Calculated properties

Pd6SiAs(110) surface (Pmc21) by r²SCAN → γ_surf 1.29 J/m^2
BaPbAl4B4O14 (Amm2) by r²SCAN → elastic shear modulus 39 GPa, modulus of elasticity 103 GPa
KNi2Al2Ge2SbO12 (P-1) by r2SCAN+U → bulk modulus B 63 GPa
Cu3PSe2S2 (P-421m) by r²SCAN → formation energy from the elements -0.27 eV per atom
Li2Mg3Al2Te2Se5 (P-3m1) by r2SCAN, with faces that a learned potential relaxed and DFT didn't → formation energy of a 5 nm nanoparticle from MLIP-relaxed slabs (no DFT relaxation) -1.079 eV per atom
CuAl2PN4 (Pmn21), (110) surface by r²SCAN → γ_surf 1.82 J/m^2
Cd6ZnSb2Te4 (C2/c) by G0W0 with spin-orbit coupling → calculated VBM–CBM gap 0.80 eV
Co5Ge(001) surface (Cmme) by r²SCAN → γ_surf 1.21 J/m^2
trirutile-type Al2TeO6 by r²SCAN → total magnetic moment per atom 0.00 μB/atom
Zr4Co7Ga (R-3m) by r²SCAN → formation energy from the elements -0.27 eV per atom
V2O5 (Fdd2) by HSE06 → calculated minimum direct band gap 4.04 eV [measured: V2O5 (Pmmn): smallest direct gap = 2.3 eV (powder, diffuse reflectance)]
Zr25Te48 (P-31m) by r²SCAN → atomic volume 31.7 Å^3/atom